First-principles data

Calculations on ZrGa2 [Cmmm] with r2SCAN meta-GGA yield a highest mode slope of 3.6 cm-1/GPa, a highest mode Gruneisen parameter of 1.62, a least Gruneisen parameter of modes from 50 cm-1 of 1.1 and a bulk modulus of 109 GPa.

Calculations on wolframite-type MoNiO4 with r2SCAN+U yield a highest mode slope of 3.2 cm-1/GPa, a highest mode Gruneisen parameter of 0.62, a least Gruneisen parameter of modes from 50 cm-1 of -0.34 and a bulk modulus of 165 GPa.

Calculations on Cu2S3SiTeZn [Cm, no. 8] with r2SCAN meta-GGA yield a highest mode slope of 7.8 cm-1/GPa, a highest mode Gruneisen parameter of 1.24, a least Gruneisen parameter of modes from 50 cm-1 of -0.5 and a bulk modulus of 76 GPa.

Experiment gives Bi2Se3 (R-3m) a bulk modulus of 53 GPa (rhombohedral tetradymite, 300 K, high-pressure powder XRD). Calculations on rhombohedral Bi2Se3 [R-3m, no. 166] with r2SCAN+rVV10 yield a highest mode slope of 3.1 cm-1/GPa, a highest mode Gruneisen parameter of 0.53, a least Gruneisen parameter of modes from 50 cm-1 of 0.2 and a bulk modulus of 31 GPa.

Calculations on Li2EuGeS4 [I-42m] with r2SCAN meta-GGA yield a highest mode slope of 6.8 cm-1/GPa, a highest mode Gruneisen parameter of 0.76, a least Gruneisen parameter of modes from 50 cm-1 of 0.03 and a bulk modulus of 44 GPa.

With r2SCAN+U, we obtain for OTi [P-62m, no. 189] a highest mode slope of 4.6 cm-1/GPa, a highest mode Gruneisen parameter of 1.53, a least Gruneisen parameter of modes from 50 cm-1 of 0.9 and a bulk modulus of 190 GPa.

With r2SCAN+rVV10, we obtain for LiReO2F4 [P-421m] a highest mode slope of 3.2 cm-1/GPa, a highest mode Gruneisen parameter of 0.10, a least Gruneisen parameter of modes from 50 cm-1 of -0.01 and a bulk modulus of 33 GPa.

With r2SCAN+rVV10, we obtain for Te4O9 [R-3] a highest mode slope of 5.4 cm-1/GPa, a highest mode Gruneisen parameter of 0.30, a least Gruneisen parameter of modes from 50 cm-1 of 0.09 and a bulk modulus of 44 GPa.

With r2SCAN meta-GGA, we obtain for B4BaO12Sb2 [C2/c, no. 15] a highest mode slope of 6.0 cm-1/GPa, a highest mode Gruneisen parameter of 0.34, a least Gruneisen parameter of modes from 50 cm-1 of -0.21 and a bulk modulus of 79 GPa.

Calculations on MgMoO6Te [P21212, no. 18] with r2SCAN+rVV10 yield a highest mode slope of -1.6 cm-1/GPa, a highest mode Gruneisen parameter of -0.10, a least Gruneisen parameter of modes from 50 cm-1 of -0.14 and a bulk modulus of 61 GPa.

With r2SCAN+rVV10, we obtain for Ba2P2S6 [P21/c, no. 14] a highest mode slope of 4.2 cm-1/GPa, a highest mode Gruneisen parameter of 0.18, a least Gruneisen parameter of modes from 50 cm-1 of -0.6 and a bulk modulus of 26 GPa.

Calculations on BeS4Zn3 [I-42m, no. 121] with r2SCAN meta-GGA yield a highest mode slope of 11.0 cm-1/GPa, a highest mode Gruneisen parameter of 1.77, a least Gruneisen parameter of modes from 50 cm-1 of -0.4 and a bulk modulus of 83 GPa.

With r2SCAN+rVV10, we obtain for O5PV [P4/n, no. 85] a highest mode slope of -2.0 cm-1/GPa, a highest mode Gruneisen parameter of -0.06, a least Gruneisen parameter of modes from 50 cm-1 of -0.41 and a bulk modulus of 37 GPa.

With r2SCAN meta-GGA, we obtain for Ag2AsCuS4 [I-4, no. 82] a highest mode slope of 7.5 cm-1/GPa, a highest mode Gruneisen parameter of 1.39, a least Gruneisen parameter of modes from 50 cm-1 of 0.7 and a bulk modulus of 65 GPa.

Calculations on Co2ITb2 [P63/mmc, no. 194] with r2SCAN meta-GGA yield a highest mode slope of -0.2 cm-1/GPa, a highest mode Gruneisen parameter of -0.04, a least Gruneisen parameter of modes from 50 cm-1 of -0.04 and a bulk modulus of 59 GPa.

With r2SCAN+U, we obtain for O7V2Y2 [Fd-3m, no. 227] a highest mode slope of 5.0 cm-1/GPa, a highest mode Gruneisen parameter of 1.41, a least Gruneisen parameter of modes from 50 cm-1 of 0.13 and a bulk modulus of 211 GPa.

Calculations on ZrRuTe [F-43m] with r2SCAN meta-GGA yield a highest mode slope of 3.0 cm-1/GPa, a highest mode Gruneisen parameter of 2.12, a least Gruneisen parameter of modes from 50 cm-1 of 1.94 and a bulk modulus of 151 GPa.

Experiment gives Y2O3 (Ia-3) a bulk modulus of 146 GPa (powder, equation of state). With r2SCAN meta-GGA, we obtain for A-type Y2O3 [P-3m1] a highest mode slope of 4.2 cm-1/GPa, a highest mode Gruneisen parameter of 1.24, a least Gruneisen parameter of modes from 50 cm-1 of 0.8 and a bulk modulus of 147 GPa.

With r2SCAN+rVV10, we obtain for AsAuBa [P63/mmc, no. 194] a highest mode slope of 6.8 cm-1/GPa, a highest mode Gruneisen parameter of 2.80, a least Gruneisen parameter of modes from 50 cm-1 of -0.1 and a bulk modulus of 59 GPa.

Calculations on Cu2LaO4 [C2/c, no. 15] with r2SCAN meta-GGA yield a highest mode slope of 4.5 cm-1/GPa, a highest mode Gruneisen parameter of 1.11, a least Gruneisen parameter of modes from 50 cm-1 of 0.07 and a bulk modulus of 152 GPa.

Calculations on Yb2Sn [P63/mmc] with r2SCAN meta-GGA yield a highest mode slope of 4.2 cm-1/GPa, a highest mode Gruneisen parameter of 1.30, a least Gruneisen parameter of modes from 50 cm-1 of 0.9 and a bulk modulus of 44 GPa.

With r2SCAN meta-GGA, we obtain for CaP2Ru2 [I4/mmm, no. 139] a highest mode slope of 3.0 cm-1/GPa, a highest mode Gruneisen parameter of 0.66, a least Gruneisen parameter of modes from 50 cm-1 of 0.64 and a bulk modulus of 84 GPa.

With r2SCAN meta-GGA, we obtain for AsGaPd5 [P4/mmm, no. 123] a highest mode slope of 3.6 cm-1/GPa, a highest mode Gruneisen parameter of 2.53, a least Gruneisen parameter of modes from 50 cm-1 of 2.22 and a bulk modulus of 168 GPa.

Calculations on TiW [Fd-3m, no. 227] with r2SCAN meta-GGA yield a highest mode slope of 1.0 cm-1/GPa, a highest mode Gruneisen parameter of 0.68, a least Gruneisen parameter of modes from 50 cm-1 of 0.68 and a bulk modulus of 181 GPa.